DFT results

| Compound | Symmetry | Case | Method | Remark | Theoretical minimum direct energy gap [eV] | experiment |
|---|---|---|---|---|---|---|
| w-boron nitride | #186 | [0001] axis strained by +1.5%, remaining dimensions unchanged | GW (G0W0 from PBE) | - | 10.07 | BN (hexagonal (layered), P63/mmc): smallest direct gap = 6.42 eV (film, 300 K, photocurrent excitation spectroscopy) |
| ZrSnS4 | - | sheet, -1% biaxial strain in its plane | LDA | doubtful: the gap is so narrow that the bands may be crossed or inverted | 0.856 | - |
| AlBNP | P-6m2 | +2% uniaxial strain along [11-20] | r²SCAN | - | 0.624 | - |
| indium fluoride | #62 | - | GGA-PBE | - | 3.173 | InF3 (R-3c): band gap = 8.2 eV |
| Al4 S1 Se3 | #156 | (0001) in-plane biaxial strain of +1.6% | HSE06@PBE | - | 2.659 | - |
| Ba1 Fe1 H6 Sr1 | #216 | - | GGA-PBEsol | - | 1.177 | - |
| MgPbGe2N4 | Cm | at 8 GPa | PBE0@PBE | - | 3.018 | - |
| In1 N2 Sc1 | #166 | [0001] axis strained by +3%, remaining dimensions unchanged | GGA-PBEsol | - | 2.018 | - |